DFT results

- trigonal RuCoNiGe₆ (No. 156): r²SCAN volume 15.6 Å³/atom
- rhombohedral BiSbSeTe₂ (No. 160): r²SCAN+D3(BJ) formation energy -0.27 eV/atom
- rhombohedral Cd₂SbCl (No. 160): PBE+D3(BJ) elastic constant C13 15.50 GPa, elastic constant C33 25.27 GPa, elastic constant C44 4.81 GPa
- cubic NdMnO₃ (neodymium manganite) (No. 221): MACE-MPA-0 (machine-learned potential) (remark: not the ground state) volume 12.0 Å³/atom [lab value: NdMnO3 (Pnma): volume = 11.95 Å³/atom (diffraction)]
- hexagonal Ti₃C₂Ge (No. 194), -1.6% equibiaxial strain in (0001): PBEsol lattice constant a 3.018 Å, lattice constant c 17.88 Å, density 5.656 g/cm³, mean distance to the nearest neighbour 2.188 Å, shortest distance from Ge to its first shell of neighbours 2.724 Å, longest distance from Ge to its first shell of neighbours 3.018 Å [lab value: unstrained Ti3C2Ge (312 MAX phase, P63/mmc): density = 5.6 g/cm³; unstrained Ti3C2Ge (P63/mmc): a = 3.07, c = 17.76 Å]
- hexagonal VReS₄ (No. 187), +3% equibiaxial strain in (0001): PBE+D3(BJ) strain normal to the (0001) plane -0.610 %
- orthorhombic InAl₂PAs₂ (No. 44), +1.2% equibiaxial strain in (010): PBE energy relative to the unstrained cell 2.896 meV/atom, mean in-plane stress, positive in tension 1.582 GPa
- rhombohedral ScIn₂GaO₆ (No. 146), +1% equibiaxial strain in (0001): LDA calculated band gap 1.96 eV
- monoclinic ordered Ge₀.₅Si₂.₅N₄ (No. 6), uniaxially strained by +1.6% along [100], zero transverse strain: PBE calculated band gap 3.81 eV
- orthorhombic ordered In₀.₇₅Ga₀.₂₅Sb (No. 38), P = 6 GPa: PBE calculated band gap 0.00 eV
- Si2N2O (Cmc21): PBEsol+D3 calculated smallest direct gap 4.974 eV
- trigonal ordered GaTe₀.₂₅Se₀.₇₅ (No. 156), -0.5% equibiaxial strain in (0001): PBE+D3 electron effective mass 0.10 m_e